Ga3Ta [I4/mmm, #139] by PBEsol -> theoretical density 10.52 g/cm^3, mean distance to the closest neighbouring atom 2.671 Å, cell parameter a 3.777 Å, lattice constant c 8.633 Å, avg. NN distance at the Ga site (12 neighbors) 2.802 Å; vs experimental value: a = 3.796, c = 8.704 Å (D022)
In2Li3 [R-3m, #166] by PBEsol -> cell parameter a 4.696 Å, lattice constant c 14.47 Å, theoretical density 4.515 g/cm^3, mean distance to the closest neighbouring atom 2.818 Å; vs experimental value: a = 4.748, c = 14.74 Å (diffraction)
BaPb3Se4 [Pm-3m, #221] by PET-OMAD-S (machine-learned potential) -> polycrystalline transverse sound velocity 1.692 km/s, ΘD (elastic) 180.5 K
C2NbSi [P63mc, #186] by PET-OMat-S (machine-learned potential) -> atomic volume 12.5 Å^3/atom
tetragonal PbTiO3 [P4mm] by HSE06 -> theoretical direct gap Eg,dir 3.523 eV
CdTe, under 2 GPa by PBEsol -> bulk modulus B 51 GPa; vs experimental value: CdTe (F-43m) at ambient pressure: bulk modulus 42.1 GPa
GaN2Y [P3m1, #156] by PBEsol (remark: doubtful) -> ε∞ (isotropic average) 7.381, static refractive index n(0) averaged over directions 2.717
BInN2 [I-42d, #122] by GW (G₀W₀@PBE) -> theoretical direct gap Eg,dir 2.903 eV
Nb by PBEsol -> mean free path of electrons at 300 K 2.736 nm
MoW2 [I4/mmm] by LDA -> atomic volume 15.2 Å^3/atom
SZn [F-43m, #216], keeping the ZnSe lattice by r2SCAN+rVV10 -> theoretical direct gap Eg,dir 2.033 eV; vs experimental value: unstrained SZn (zinc blende, F-43m): band gap 3.7 eV
rutile O2Sn [P42/mnm, #136], -0.75% (001) biaxial strain by HSE06 -> theoretical band-gap energy 2.71 eV; vs experimental value: unstrained O2Sn (rutile, P42/mnm): band gap 3.5 eV